Calculated properties

GeMgO$_3$ in C2/m, monoclinic was studied in AM05, where its mean electron effective mass equals 0.34 m_e.
Sn2GeSi2 in R-3m (+1.6% biaxial strain in the (0001) plane) was studied in HSE06, where its energy relative to the unstrained cell equals 5.719 meV/atom and its mean in-plane stress, positive in tension equals 2.147 GPa.
Within PBEsol+DMFT, Au$_3$CuNi$_6$Zn$_2$ in C2/m, monoclinic is found to have a largest lasting moment of a d shell in the paramagnet of 0.300 μB, a largest instantaneous moment of a d shell of 0.995 μB and a mass enhancement of the quasiparticles of 2.062.
Within r2SCAN+D3(BJ), BaF$_6$Si in Fm-3m, cubic is found to have a static dielectric constant of 4.
Within r2SCAN, Cu$_2$I$_4$Zn in I-42m, tetragonal (+2% uniaxial strain along [100]) is found to have a volume of 32 Å³/atom.
Ba2HFI2 in P-4m2 was studied in r2SCAN+rVV10, where its volume equals 28 Å³/atom.
Within PET-OMat-S (machine-learned potential), AgAuPtY in I-4m2, tetragonal (+1% uniaxial strain along [001], other dimensions held) is found to have a lowest optical phonon at the zone centre (negative if imaginary) of 85.32 cm⁻¹.
Within HSE06, AgCo$_2$Ta in P4/mmm, tetragonal (on the lattice of TaAgAl2) is found to have a density of states within about 0.2 eV of the Fermi level of 0.670 states/eV per atom and a mean Fermi velocity of 4.789 10⁵ m/s.
Within HSE12, AlMg$_6$Sn in P4/mmm, tetragonal is found to have a calculated band gap of 0.0 eV.
Hf6Nb2CrIn3 in Cmmm was studied in r2SCAN, where its volume equals 20 Å³/atom.
Within optB88-vdW, stannite Cu$_2$HgS$_4$Sn (-1.5% biaxial strain in the (001) plane) is found to have a calculated band gap of 0.0 eV. In the lab, unstrained Cu2HgS4Sn (I-42m) shows a band gap of 0.83 eV (powder, UV/Vis/NIR diffuse reflectance).
Within MS-PBEl, Ti2W3N5 in P-6m2 is found to have a density of states within about 0.2 eV of the Fermi level of 0.281 states/eV per atom.
Within r2SCAN, Heusler AlPd$_2$Zr in Fm-3m, cubic (+3% biaxial strain in the (001) plane) (remark: without LO-TO splitting) is found to have a highest zone-center phonon frequency of 268 cm-1.
AgSnZr$_6$ in P-6m2, hexagonal was studied in MS-B86bl, where its density of states within about 0.2 eV of the Fermi level equals 1.024 states/eV per atom.
Within HSE06, ordered In$_{0.25}$Ga$_{0.5}$Al$_{0.25}$P$_{0.5}$As$_{0.5}$ in Cm, monoclinic is found to have a calculated band gap of 1.7 eV.
Within r2SCAN, SrCaSc4O8 in F-43m is found to have a calculated band gap of 4.2 eV.